First-principles data

When RhAgS₂ (No. 164) is calculated with GGA-PBEsol, the single-crystal elastic constant C44 is 2.63 GPa and the Poisson's ratio from the Hill-averaged bulk and shear moduli is 0.449.
As measured, Mn3Si (DO3, Fm-3m) has an ordered moment of 0.19 μB (for Mn, A,C site). When Mn3Si (Pm-3n) is calculated with GGA-PBEsol, the single-crystal elastic constant C44 is 102.8 GPa, the largest single-site spin moment (m_max) is 0.540 μ_B, the Poisson's ratio from the Hill-averaged bulk and shear moduli is 0.314, the longitudinal sound velocity vl (polycrystalline) is 7.488 km s⁻¹, the aggregate shear-wave velocity VS is 3.901 km s⁻¹ and the Debye characteristic temperature from elastic data is 591.4 K.
When SnCa₃F₂ (No. 63) is calculated with r²SCAN+rVV10, the calculated energy band gap is 1.26 eV.
When Sc3Cu2Zn (P4/mmm) (+0.5% uniaxial strain along [110]) is calculated with r²SCAN, the avg. transverse strain εT is -0.138 %.
We ran M06-SX on In₂LiIr (No. 225) and found that its calculated energy band gap is 0.00 eV.
When BiMg₂Ba₄AsSb₂ (No. 6) is calculated with GGA-PBEsol, the lowest Γ-point phonon frequency excluding acoustic modes (imaginary reported as negative) is 43.87 1/cm.
We ran AM05 on TiTa₃Zr₄Ge₄ (No. 121) and found that its calculated energy band gap is 0.00 eV.
We ran LDA on AuYP₂ (No. 119) and found that its density of states within about 0.2 eV of the Fermi energy is 0.342 states/eV per atom and its average electron speed at the Fermi level is 4.620 10⁵ m/s.
When Ga₂Pt₂LaSr (No. 164) is calculated with HSE06, the density of states within about 0.2 eV of the Fermi energy is 0.483 states/eV per atom.
When Rh₄W (No. 139) is calculated with PBEsol+SOC, the density of states within about 0.2 eV of the Fermi energy is 1.068 states/eV per atom.
When Tl₃La₃S₃TeSe₂ (No. 8) (sheared by +3.6% between the [100] and [010] axes) is calculated with r²SCAN (remark: without LO-TO splitting), the highest phonon wavenumber at q = 0 (without LO–TO splitting) is 224 1/cm.
When unstrained Mg2SiO4 (Fd-3m) is measured, the volume is 9.36 Å³/atom (diffraction). When spinel magnesium orthosilicate (-2.4% equibiaxial strain in (001)) is calculated with r²SCAN, the volume per atom is 9.1 Å³ per atom.
When Zn2Ge2PAs3 (C2) is calculated with HSE06, the volume per atom is 22.1 Å³ per atom.
We ran r²SCAN+rVV10 on Cr₆N (No. 162) (lattice fixed to that of Cr₆O) and found that its density of states within about 0.2 eV of the Fermi energy is 1.036 states/eV per atom.
When TiAg₂CdS₄ (No. 82) is calculated with GGA-PBEsol, the effective mass of electrons is 0.73 m0.
When TiSnPtSe6 (P312) (at 1.5 GPa) is calculated with r²SCAN+rVV10, the lattice parameter a is 6.361 Å, the unit-cell edge length c is 5.929 Å, the crystallographic density Dx is 6.677 g/cm³, the average nearest-neighbour interatomic distance is 2.545 Å, the min. Sn–1NN distance is 2.679 Å and the longest Sn bond length in the first coordination shell is 2.679 Å.
We ran SevenNet-l3i5 (machine-learned potential) on Pt2Ni4Al3Ge3 (I4/mmm) (remark: doubtful: it relaxed to a cell whose proportions differ from the given one's by over 8%; without LO-TO splitting) and found that its highest phonon wavenumber at q = 0 (without LO–TO splitting) is 321 1/cm.
When Sn₃TiC₄ (No. 160) is calculated with PET-OMat-S (machine-learned potential), the compression modulus is 129 GPa.
We ran GGA-PBEsol on RhV₄ (No. 12) and found that its Debye characteristic temperature from elastic data is 473.2 K.
We ran GGA-PBEsol on ScIn2AlN4 (R-3m) (at 8 GPa) and found that its volume per atom is 10.8 Å³ per atom.
In the lab, CuInS2 (I-42d) shows a band gap of 1.53 eV (chalcopyrite, 300 K). When chalcopyrite CuInS2 (I-42d) is calculated with r²SCAN0, the calculated minimum direct band gap is 2.084 eV.
When Zn₄Si (No. 87) is calculated with GGA-PBEsol, the lowest Γ-point phonon frequency excluding acoustic modes (imaginary reported as negative) is 99.85 1/cm.
When Sc2InGaN4 (Cmmm) (+3.6% biaxial strain in the (100) plane, other dimensions held) is calculated with GGA-PBEsol, the strain-induced change in total energy is 39.20 meV atom⁻¹ and the mean in-plane normal stress in the tension-positive convention is 14.84 GPa.
We ran HISS on Zn₃AuIr₂ (No. 65) and found that its lowest Γ-point phonon frequency excluding acoustic modes (imaginary reported as negative) is 76.81 1/cm.